DFT results

compound; space group; system; measured; functional; remark; result
Cs₆Ca₅In₄Cl₂₀; P1; -; -; r2SCAN+rVV10; -; total magnetic moment per atom 0.00 Bohr magnetons per atom
ZrS₃; P2₁/m; -; -; r2SCAN+rVV10; -; mean atomic volume 20.9 Å3/atom
KNbB₂O₆; Cc; -; -; r2SCAN, of the electrons alone, at long wavelengths; -; "RI 1.777; n_max − n_min 0.102"
4H-SnSe2; P63mc; -; SnSe2 (P-3m1): formation enthalpy -124.7 kJ/mol, or -0.4308 eV/atom (298 K); HSE06+D3; -; formation energy per atom -0.45 eV/atom
BeSbAs; Pna21; -; -; r²SCAN; without LO-TO splitting; top zone-centre optical mode 508 1/cm
InSiTe₃; P3̄1m; -; -; HSE06; -; calculated smallest direct gap 1.25 eV
hcp TcH; -; -; -; PBEsol; -; "logarithmically averaged phonon energy ħω_log 27.4 meV; London magnetic penetration depth of the defect-free crystal 33 nm; ξ0 (clean limit) 1637 nm; λ⟨ω²⟩ 590 meV²"
ZnCN2; R-3m; -; ZnCN2 (I-42d): band gap 4.32 eV (indirect gap); HSE06; -; calculated electronic band gap 3.43 eV
Ba₃CdNb₂O₉; P3̄m1; -; -; r²SCAN; -; ε(0) 77.0
Li₄BN₂Cl; R3̄m; -; -; r²SCAN; -; formation energy per atom -1.15 eV/atom
LiBF₄; Cmcm; -; -; r²SCAN; -; ε(0) 5.7
tetragonal PbTiO₃; -; -; -; HSE06; -; calculated electronic band gap 3.06 eV
KTaB₂O₆; Pmn2₁; -; -; HSE06; -; calculated electronic band gap 5.34 eV
BaOs₂As₂; I4/mmm; -; -; LDA; -; total magnetic moment per atom 0.00 Bohr magnetons per atom
AlB2-type BaGa₂; P6/mmm; -; -; PBEsol with the coupling to phonons; -; linear specific heat coefficient 9.77 mJ/(mol K²)
YB₃O₆; Ibam; -; -; r2SCAN+rVV10; -; calculated electronic band gap 5.61 eV
NbPtGe; Pnma; -; -; PBEsol, from the Fermi surface; -; ⟨ħω_p⟩ 2.52 eV
IrSnAs; Pmn2₁; -; -; HSE06; -; calculated electronic band gap 0.19 eV
Sr2RhH2; I4/mmm; -; -; PBEsol; -; calculated electronic band gap 0.00 eV
Ni2MnGa; I4/mmm; -; -; r²SCAN; -; "minimum plasma frequency over all directions 6.07 eV; max. eigenvalue of the ωp tensor 7.90 eV; root-mean-square Fermi speed ⟨v_F²⟩^(1/2) 7.69 10⁵ m/s; bulk resistivity times mean free path, ρ0λ 8.9 10⁻¹⁶ Ω m²; resistivity × electron MFP, best axis 5.7 10⁻¹⁶ Ω m²; resistivity × electron MFP, worst axis 12.5 10⁻¹⁶ Ω m²"
Tl₂ZnI₄; P2₁; -; -; r2SCAN+rVV10; -; "pressure coefficient of the mean refractive index 87.18 10⁻³ per GPa; highest AO figure of merit for longitudinal acoustic waves 328.8 10⁻¹⁵ s³/kg; highest value of the Brillouin figure n⁷p²/(ρv) 2577.3 10⁻⁹ m² s/kg"
AgAlS₂; R3̄m; -; -; r2SCAN+rVV10; -; K0 81 GPa
Na5PS4Br2; Amm2; -; -; r2SCAN+rVV10; -; mean atomic volume 24.6 Å3/atom
FeNiP₂; P2₁/m; wavelength: 633, thickness: 10; -; PBEsol; -; "spectrally averaged (400–700 nm) volume-normalised absorption of a small nanosphere in water 11.7 μm² per μm³; spectrally averaged (700–1350 nm) volume-normalised absorption of a small nanosphere in water 5.3 μm² per μm³; mean interband contribution to Im ε between 800 and 2500 nm 24.8"
ScTeCl; Cmcm; -; -; vdW-DF3-opt2; -; "volumetric mass density 4.24 g cm⁻³; formation energy ΔEcp relative to the most competing phases 36 meV per atom"
YAl₃C₃; P6₃/mmc; -; -; r2SCAN+rVV10; -; "volumetric mass density 3.92 g cm⁻³; formation energy ΔEcp relative to the most competing phases -82 meV per atom; cohesive energy 5.98 eV/atom"
Ho₂AlGe₂; P4/mbm; -; -; a learned potential, quasi-harmonic to first order, on a structure that the potential relaxed and DFT didn't; -; "MLIP-predicted CLTE at room temperature, averaged over the three axes 14.4 ppm/K; average Grüneisen parameter at room temperature from a machine-learning potential 1.87; thermal pressure coefficient αK_T at room temperature (MLIP) 3.60 MPa/K; linear thermal expansion coefficient along the a axis at room temperature from a machine-learning potential 20.4 ppm/K; MLIP-predicted axial thermal expansion coefficient αb at room temperature 20.4 ppm/K; thermal expansion coefficient along the c axis at room temperature from a machine-learned potential 2.3 ppm/K"
Li2TiWO6; Pnn2; -; -; r2SCAN, of the electrons alone, at long wavelengths; -; "RI 2.244; n_max − n_min 0.247"
HfP₂S₆; Fdd2; -; -; HSE06; -; calculated smallest direct gap 3.36 eV
Cs₂SnICl₃; Cm; -; -; r2SCAN+rVV10; -; "volumetric mass density 3.67 g cm⁻³; formation energy ΔEcp relative to the most competing phases 22 meV per atom; cohesive energy 3.21 eV/atom"
YZn3N3; P63/mmc; -; -; DD-r2SCANH with spin-orbit coupling; -; smallest vertical gap relative to the band gap Eg, both from DD-r2SCANH 0.00 eV
AgTaO3; R-3c; -; -; G0W0@r2SCAN (with r2SCAN's spin-orbit coupling added); -; "calculated direct QP gap (G₀W₀+SOC) 3.63 eV; calculated energy difference between the lowest direct and fundamental quasiparticle gaps (G₀W₀ including spin–orbit coupling) 0.04 eV"